Task: estimate the r2SCAN result for TiTa2Ge2 [P4/mbm] (+2.25% shear strain between [001] and [100]).
Answer: mean distance to the nearest neighbour 2.579 Å, shortest distance from Ti to its first shell of neighbours 2.632 Å and longest distance from Ti to its first shell of neighbours 2.632 Å

Q: What does MACE-MPA-0 (machine-learned potential) give for vacancy-ordered double perovskite Cs2SnCl6?
A: The volume is 35 Å³/atom.
Measurements on it find a volume of 30.78 Å³/atom (diffraction).

Task: estimate the r2SCAN result for ThCr2Si2-type BaCu2S2 (+1.5% [110] uniaxial strain, lateral dimensions fixed).
Answer: mean distance to the nearest neighbour 2.573 Å, shortest distance from Ba to its first shell of neighbours 3.273 Å and longest distance from Ba to its first shell of neighbours 3.308 Å

Task: estimate the MACE-MPA-0 (machine-learned potential) result for SrTlO6Cl [P312].
Answer: formation energy -0.6 eV/atom

Q: What does PBEsol give for TaRu2P2 [P-3m1]?
A: The formation energy is -0.6 eV/atom.

Task: estimate the rev-vdW-DF2 result for Hf1 Re2 S3 Se2 Te1 [Cm] (-2.4% biaxial strain in (001), no Poisson relaxation).
Answer: computed smallest direct gap 0.897 eV

Q: What does PBEsol+DMFT give for Co1 P1 Se1 [P2_1/c] ((100) plane strained biaxially by -1.2%)?
A: The largest lasting moment of a d shell in the paramagnet is 0.000 μB and the largest instantaneous moment of a d shell is 1.304 μB.

Task: estimate the r2SCAN result for ordered Ta0.25Nb0.75CoP [Pm].
Answer: volume 13 Å³/atom

Task: estimate the rVV10 result for C7H8O2Te [P-1] (P = 2 GPa).
Answer: computed smallest direct gap 1.614 eV

Q: What does rev-vdW-DF2 give for Hf4ZrS6Se4 [P3m1] (at 1 GPa)?
A: The mean electron effective mass is 0.52 m_e.

Q: What does r2SCAN give for Cd1 Cu1 Ga1 S3 [Cm] (P1 configuration, 57% heteroatomic pairs)?
A: The mean electron effective mass is 0.14 m_e.

Q: What does r2SCAN+D3(BJ) give for C1 O1 Se1 [R3m] (using the COS cell parameters)?
A: The mean distance to the nearest neighbour is 1.338 Å and the mean distance from the Se site to its first shell of neighbours is 1.701 Å.